## monoclinic Mg2GeSe4 (C2)
PBE results
lattice parameter a: 8.088 angstrom
b-axis lattice constant: 11.54 angstrom
c-axis lattice parameter: 5.720 angstrom
crystallographic density D_x: 3.846 g/cm3
mean nearest-neighbour (NN) spacing: 2.466 angstrom
mean separation ⟨d⟩ between magnesium and its 4 closest neighbors: 2.615 angstrom

## orthorhombic TaNbP2(100) slab (Imm2), film 5.0 angstroms in thickness
PBE results
mean nearest-neighbour (NN) spacing: 2.505 angstrom
height difference between the highest and lowest nuclei in the film: 3.712 angstrom
min. internuclear distance: 2.493 angstrom

## cubic Fe3Ge(111) slab (Pm-3m), film 6.2 angstroms in thickness
PBEsol results
magnetic moment: 1.65 μB/atom

## ScInO3 (R32)
PBEsol results
ΔE_f: -2.62 eV atom⁻¹

## zinc-blende ZnS, N-for-S substitution (N_{S}), 25% N doping
PBE results
lattice parameter a: 5.218 angstrom
average bond length at the dopant site (4 nearest neighbors): 1.981 angstrom
relative change in volume per atom: -12.12 %

## Al3GaO6 (Cm)
PBE results
lattice parameter a: 12.10 angstrom
b-axis lattice constant: 2.982 angstrom
c-axis lattice parameter: 5.720 angstrom

## ScHf2Nb (Pmm2), Na substituting for Hf (next to 6 Hf, 2 Nb and 4 Sc), 25% Na
PBE results
lattice parameter a: 3.157 angstrom
b-axis lattice constant: 4.931 angstrom
c-axis lattice parameter: 5.603 angstrom
average bond length at the dopant site (12 nearest neighbors): 3.154 angstrom
relative change in volume per atom: 1.165 %

## Hf2Zr2AuCu (C2/m), (100) surface, 16.9 Å film
PBEsol results
E_vac − E_F: 3.94 eV

## MnNbAs2, (10-10) film, about 9 Å thick
PBEsol results
magnetic moment: 0.85 μB/atom

## cubic RbKW2O6 (Fm-3m)
PBEsol results
transverse elastic wave velocity in the polycrystal: 4.096 km s⁻¹
Debye characteristic temperature from elastic data: 587.8 K

## tetragonal SrCaTe2(110) slab (P4/mmm), film 19.4 angstroms in thickness
r2SCAN results
ionization energy: 4.75 eV

## alpha-platinum(IV) oxide (P-3m1), ultrathin sheet, 1L
PBE+D3(BJ) results
electron affinity (EA): 5.30 eV

## zinc-blende AlAs (F-43m)
PBEsol results
cell volume per atom: 22.9 Å³/atom
measured: volume = 22.67 Å³/atom (diffraction)

## hexagonal Sr2Cl3I (P-6m2)
r2SCAN results
cell volume per atom: 43.2 Å³/atom

## monoclinic Fe2RuCo3Ni6 (Cm)
PBEsol results
ΔE_f: 0.05 eV atom⁻¹

## MgCdZnO3 (P3m1), neutral Cd-on-Zn antisite, 24-atom cell, from the pure elements
RPBE results
remark: doubtful: it includes the strain energy of another functional's geometry
energy of formation: 1.45 eV